First-principles data

Within optB88-vdW, orthorhombic ordered Zr0.5Ti0.5Si (Pmmm, #47) (at 4 gigapascals) is found to have a calculated E_gap of 0.00 eV.
Within r2SCAN+D4, a sheet of AlIn4GaSe6 is found to have a calculated E_gap of 1.92 eV.
Within PBE0@PBE, In2GaN3 (P3m1) (+3% shear strain between [1-100] and [0001]) is found to have a calculated E_gap of 1.71 eV.
cubic Zr3PbO4F6 (Fm-3m, #225) was studied in vdW-DF-cx, where its calculated E_gap equals 2.77 eV.
Within PBE0, wurtzite ZnTe (P63mc, #186) is found to have a calculated E_gap of 2.92 eV. Experimentally, ZnTe (P63mc) has a band gap of 2.3 eV (nanostructure, micro-photoluminescence of single nanowires at room temperature).
Within SCAN, orthorhombic GeTiO4 (Cmmm, #65) (in the unit cell of GeSiO4) is found to have a calculated E_gap of 2.05 eV.
monoclinic ZrCl4 (P2/c, #13) (at 6 gigapascals) was studied in GLLB-SC, where its calculated E_gap equals 5.15 eV.
Within HSE06 hybrid DFT, Mg3CdO4 (Pm-3m) (on the lattice of Mg3NiO4) is found to have a calculated E_gap of 3.28 eV.
monoclinic ordered Ga0.2Al0.8Sb (Cm, #8) was studied in DFT (PBE), where its calculated E_gap equals 0.89 eV. In experiments on Ga0.2Al0.8Sb (alloy, F-43m), the band gap is 1.49 eV (300 K, cast ingot, p-type 8.6e17 to 2.8e18 cm-3, optical).
Within PBE0@PBE, orthorhombic HfSi2O6 (C222, #21) is found to have a calculated E_gap of 7.37 eV.
HfO2 (C2/m) (+0.8% biaxial strain in the (100) plane) was studied in r2SCAN meta-GGA, where its calculated E_gap equals 5.41 eV. Experimentally, unstrained HfO2 (phase not stated) has a band gap of 5.78 eV.
orthorhombic Al8CuPtIr2 (C222, #21) was studied in r2SCAN meta-GGA, where its calculated E_gap equals 0.00 eV.